Calculated properties

Calculations on Sc5N4P in R-3m ((11-20) in-plane biaxial strain of +4.5%) with MACE-MPA-0 (machine-learned potential) yield a volume per atom of 13.6 Å³/atom.
Calculations on the indium aluminum antimonide In5AlSb6 in Cm (uniaxial strain ε = -0.75% along [010]) with GGA-PBE yield a volume per atom of 35.3 Å³/atom.
With GGA-PBEsol, we obtain for Pb2HgSn2Te5 in P4mm (at 1 GPa) a volume per atom of 29.6 Å³/atom.
Calculations on the vanadium aluminum antimonide V6AlSb in P-6m2 (at a pressure of 7.5 GPa) with GGA-PBEsol yield a volume per atom of 13.7 Å³/atom.
Calculations on the molybdenum niobium nitride Mo2NbN3 in Immm with GGA-PBE yield a volume per atom of 10.4 Å³/atom.
Calculations on YTe in P-6m2 with MACE-MPA-0 (machine-learned potential) yield a volume per atom of 29.3 Å³/atom. When YTe (Fm-3m) is measured, the volume is 28.30 Å³/atom (diffraction).
With r²SCAN, we obtain for PdSi in Pm-3m (at 1.5 GPa) a volume per atom of 13.9 Å³/atom. Experiment gives PdSi (Pnma) at ambient pressure a volume of 14.51 Å³/atom (diffraction).
Calculations on the niobium molybdenum oxide Nb3MoO8 in Cmmm with DFT-LDA (remark: doubtful) yield a volume per atom of 11.3 Å³/atom.
Calculations on the cesium cobalt bromide Cs3CoBr5 in I4/mcm ((001) in-plane biaxial strain of +2%) with SevenNet-0 (machine-learned potential) yield a volume per atom of 42.5 Å³/atom. Experiment gives unstrained Cs3CoBr5 (I4/mcm) a volume of 37.39 Å³/atom (diffraction).
With PET-OMat-S (machine-learned potential), we obtain for NiAl2O4 in Fd-3m (+0.75% uniaxial strain along [110]) a volume per atom of 9.8 Å³/atom.
Calculations on ZrTiSi2 in Pmc21 (-0.5% uniaxial strain along [001]) with GGA-PBEsol yield a volume per atom of 16.0 Å³/atom.
With PET-OMat-S (machine-learned potential), we obtain for TaRuIrCo in Pmmm (-0.5% biaxial strain in the (100) plane) a volume per atom of 14.0 Å³/atom.
Calculations on Al4PAs3 in Pmm2 with PET-MAD-S 1.6 (machine-learned potential) yield a volume per atom of 22.3 Å³/atom.
Calculations on tetragonal SrHfO3 in I4/mcm (+2.25% uniaxial strain along [100]) with PET-OMat-S (machine-learned potential) yield a volume per atom of 14.1 Å³/atom.
Calculations on AlN in Fm-3m with DFT-LDA yield a volume per atom of 8.1 Å³/atom. As measured, AlN (P63mc) has a volume of 10.43 Å³/atom (diffraction).
Calculations on the yttrium scandium aluminum nitride YSc2Al3N6 in Cm with GGA-PBEsol yield a volume per atom of 10.4 Å³/atom.
Calculations on the magnesium zinc telluride Mg3ZnTe4 in Pm-3m with PET-OMat-S (machine-learned potential) yield a volume per atom of 26.1 Å³/atom.
Calculations on body-centered cubic K with PET-OMat-S (machine-learned potential) yield a volume per atom of 72.9 Å³/atom. Experiment gives it a volume of 75.62 Å³/atom (diffraction).
Calculations on the zirconium titanium nitride ZrTi3N4 in I4/mmm with GGA-PBE yield a volume per atom of 10.4 Å³/atom.
Calculations on Se in C2/m with optB88-vdW yield a volume per atom of 24.5 Å³/atom. In the lab, Se (P21/c) shows a volume of 29.25 Å³/atom (150 K, diffraction).
With GGA-PBEsol, we obtain for the barium niobium antimonide BaNbSb2 in I4/mmm a volume per atom of 28.9 Å³/atom.
With r²SCAN, we obtain for Sn4SiC3 in Pmm2 a volume per atom of 19.0 Å³/atom.
Calculations on the potassium zinc selenide K6ZnSe4 in P63mc (at a pressure of 1.5 GPa) with r²SCAN yield a volume per atom of 30.4 Å³/atom.
Calculations on CsLiTa2O6 in P4/mmm with SevenNet-0 (machine-learned potential) yield a volume per atom of 13.3 Å³/atom.